3C-SiC (space group F-43m), +3% biaxial strain in the (110) plane
functional: PET-OMat-S (machine-learned potential)
mean atomic volume: 11.0 Å³ per atom
experiment: unstrained SiC (F-43m): volume 10.35 Å³/atom (diffraction)

ordered Nb$_{0.5}$Ta$_{0.5}$TiGe$_{2}$ (space group Pmmm, No. 47), P = 16 GPa
functional: DFT-PBE
electronic density of states near the Fermi level (within about 0.2 eV): 0.512 states/eV per atom

wurtzite AlN (space group P63mc)
functional: GW (G₀W₀@PBE)
calculated smallest direct gap: 6.113 eV
experiment: band gap 6.2 eV (2H, 300 K)

Pd2Co3 (space group R-3m), +1.6% biaxial strain in the (001) plane
functional: revPBE
calculated band-gap energy: 0.00 eV